Crystal & Space group & System & observed & Method & Remark & Result \\
\hline
rutile tin(IV) oxide & - & - & volume 11.92 Å³/atom (diffraction) & optB88-vdW & - & volume 12.5 Å³/atom \\
cadmium diarsenide & I4122, No. 98 & +0.8% [001] uniaxial strain & - & PBEsol & - & lowest optical phonon at the zone centre (negative if imaginary) 47.80 cm⁻¹ \\
BaNiCu2 & R3m, No. 160 & - & - & PBEsol & - & volume 19.9 Å³/atom \\
CaAu5 & P6/mmm & - & CaAu5 (AuBe5 type, F-43m): band gap 0 eV (a metal, no gap) & HSE06 & - & calculated band gap 0.00 eV \\
BiSbO3 & Pna21, No. 33 & - & - & r2SCAN & - & volume 17.7 Å³/atom \\
MgTlSbCl6 & P312, No. 149 & - & - & r2SCAN & - & volume 30.6 Å³/atom \\
La2Rh & Pnnm, No. 58 & - & - & BLYP & - & volume 35.1 Å³/atom \\
MgAg2SiTe4 & I-4, No. 82 & - & - & AK13 & - & hole mass (harmonic mean over directions) 0.632 m_e \\
Pb5ZnSe2Te4 & P3m1, No. 156 & - & - & PBEsol & doubtful & mean electronic relative permittivity 9.584; long-wavelength refractive index (mean over directions) 3.096 \\
WAl5 & R-3c, No. 167 & - & - & LDA & - & volume 14.8 Å³/atom \\
Cs2PdCl4 & P4/mmm & - & - & PBEsol & doubtful & hole mass (harmonic mean over directions) 4.542 m_e \\
La2Ag4ZnIn3 & Amm2, No. 38 & - & - & PBEsol & doubtful: the cell and its end members may not have kept one structure & energy of mixing from LaAg2Zn2 and LaAg2In2 in the I4/mmm structure -0.094 meV/atom \\